Crystal	Space group	Case	Method	Remark	Result	measured
hexagonal Ta₂V₃Si	P6₃/mmc, #194	-	r2SCAN meta-GGA	-	bulk modulus B 206 GPa	-
tetragonal Sc₄TiN₅	I4/mmm, #139	-	r2SCAN meta-GGA	-	shear elastic modulus 177 GPa; elastic modulus (E) 422 GPa	-
Fe5AlSi4	C2/m	-	r2SCAN meta-GGA	-	formation energy from the elements -0.30 eV per atom	-
orthorhombic Cu₄₈AlSn₁₅	Fmm2, #42	-	r2SCAN meta-GGA	-	shear elastic modulus 47 GPa; elastic modulus (E) 125 GPa	-
orthorhombic MgGaF₅	C222₁, #20	-	r2SCAN meta-GGA	-	net magnetic moment μ 0.00 μ_B/atom	-
tetragonal Hf₃Si₂	P4/mbm, #127	-	DFT (PBEsol)	-	formation energy from the elements -0.87 eV per atom	-
Mg2In2S5	P-3m1	-	r2SCAN+rVV10	-	mass per unit volume 3.64 g/cm³; decomposition energy ΔEd (compound minus competing phases) 41 meV per atom; atomization energy per atom 3.86 eV per atom	-
trigonal SrMg₂Sb₂	P3̄m1, #164	-	r2SCAN meta-GGA	-	shear elastic modulus 29 GPa; elastic modulus (E) 71 GPa	-
NbSiO4	I41/amd	interstitial C	r2SCAN meta-GGA	with one O atom pushed out of its site, with the framework broken	interstitial carbon binding energy -4.16 eV	-
triclinic CaGe₂O₅	-	-	r2SCAN meta-GGA	-	formation energy from the elements -2.27 eV per atom	-
(101̄4)-oriented rhombohedral TiVC₂ surface	R3̄m, #166	-	learned potential, on a structure that it relaxed and DFT didn't	-	E_ads of CO (MLIP energy and geometry, no DFT relaxation) -0.65 eV	-
monoclinic Cd₂As₂O₇	C2/c, #15	-	HSE06 hybrid DFT	-	computed band gap Eg 3.70 eV	-
orthorhombic Hf(CN₂)₂	Pbcn, #60	Y replacing Hf	the study of a defect (r2SCAN, along one configuration coordinate)	-	defect luminescence FWHM at room temperature 0.55 eV; defect Huang-Rhys factor S 10.1	-
FeB-type YNi	-	-	r2SCAN meta-GGA	-	atomic volume 20.1 A^3/atom	volume 20.34 Å³/atom (diffraction)
tetragonal Cu₂MgGeSe₄	I4̄2m, #121	-	HSE06 hybrid DFT	-	computed lowest direct bandgap 1.26 eV; computed energy gap including spin-orbit interaction 1.18 eV	-
(107)-oriented tetragonal Ta₃W₂ surface	I4/mmm, #139	-	DFT (PBEsol)	-	surface formation energy 3.12 J/m²	-
(101)-oriented tetragonal Cu₄ZrTe₄ surface	I4̄2m, #121	-	r2SCAN meta-GGA	may be polar	surface formation energy 0.52 J/m²	-
Mn4Al11	P-1	neutral Mn vacancy	r2SCAN meta-GGA	-	net magnetic moment of the vacancy supercell relative to the pristine supercell -4.08 Bohr magnetons	-
PrCuSn2	Cmcm	-	r2SCAN meta-GGA	-	formation energy from the elements -0.54 eV per atom	-
orthorhombic UCoNi	Imma, #74	-	r2SCAN meta-GGA	68% if the elements aren't told apart	dominant facet family's share of the equilibrium crystal shape (ECS) area 28 %	-
LiAgTiF6	P-31c	-	r2SCAN+rVV10	-	net magnetic moment μ 0.00 μ_B/atom	-
orthorhombic In₅SnSb₃Te	C222₁, #20	-	r2SCAN+rVV10	-	formation energy from the elements -0.20 eV per atom	-
orthorhombic NbRhTe₅	Cmcm, #63	-	r2SCAN+rVV10	-	net magnetic moment μ 0.00 μ_B/atom	-
orthorhombic Sr₂Pt₄In₃	Cmce, #64	neutral vacant Sr site, Sr-rich	DFT (PBEsol)	-	defect formation energy 2.99 eV	-